A (100) slab of K2LaReN4 (#82) (15.2 Å film) was studied in GGA-PBEsol, where its computed electronic band gap equals 1.94 eV.
B2 cesium auride was studied in AM05, where its computed widest DOS gap near the Fermi level E_F equals 0.979 eV and its computed occupied-unoccupied gap equals 0.979 eV. Experiment gives it an optical gap of 2.6 eV (optical absorption).
Within HSE, Co3NiPt4 (P1) (remark: doubtful: it includes the strain energy of another functional's geometry) is found to have a formation energy from the elements of -0.36 eV atom⁻¹.
In5Sn2 (#12) was studied in MS-B86bl (remark: doubtful), where its density of states within about 0.2 eV of the Fermi energy equals 0.432 states/eV per atom.
Within DFT-LDA, CsCl-type VRu is found to have a computed electronic band gap of 0.00 eV. In the lab, it shows a band gap of 0 eV (CsCl type, a metal, no gap).
Hf2TiN (#71) was studied in vdW-DF-cx, where its density of states within about 0.2 eV of the Fermi energy equals 0.621 states/eV per atom and its average electron speed at the Fermi level equals 3.241 10⁵ m/s.
A (101) slab of Rb2PoCl6 (#87) (11.9 Å film) was studied in r²SCAN, where its E_surf equals 0.07 J/m^2.
Ga8P5As3 (#156) was studied in DFT-LDA, where its computed widest DOS gap near the Fermi level E_F equals 0.774 eV and its computed occupied-unoccupied gap equals 0.774 eV.
Pb substituting for In (site 3 of 7) in In7N3P3As (Cm) (1 in 14) was studied in GGA-PBEsol (remark: doubtful: it relaxed to a cell whose proportions differ from the given one's by over 8%), where its density of states within about 0.4 eV of the Fermi energy equals 0.138 states/eV per atom.
Cl on the S site in AgCuHgSiS4 (#82) (1 in 16) was studied in GGA-PBEsol (remark: doubtful), where its energy of substitution equals 0.41 eV.
Ta on the Hf site in a sheet of HfSn2Se6 (1 in 4) was studied in GGA-PBEsol (remark: doubtful), where its energy of substitution equals 1.12 eV.
A neutral Se vacancy (site 2 of 2) in Hf5S8Se2 (P3m1) (45-atom cell, from the pure elements) was studied in rVV10 (remark: doubtful), where its defect formation enthalpy ΔH_f equals 3.37 eV.
A neutral O monovacancy (site 1 of 4) in Gd3BiO7 (#63) (44-atom cell, from the pure elements) was studied in MACE-MPA-0+D3(BJ) (machine-learned potential), where its defect formation enthalpy ΔH_f equals 1.81 eV.
Within HSE, a (100) slab of CaCoPdGe2 (#119) (4.1 Å film) is found to have a computed electronic band gap of 0.00 eV.
Within DFT-LDA, a sheet of Sb6Se2Te7 (Cm) (1 layer) is found to have a computed electronic band gap of 0.63 eV.
Within r²SCAN, a (11-20) slab of SrPtSb (#187) (11.3 Å film) is found to have an E_surf of 0.91 J/m^2.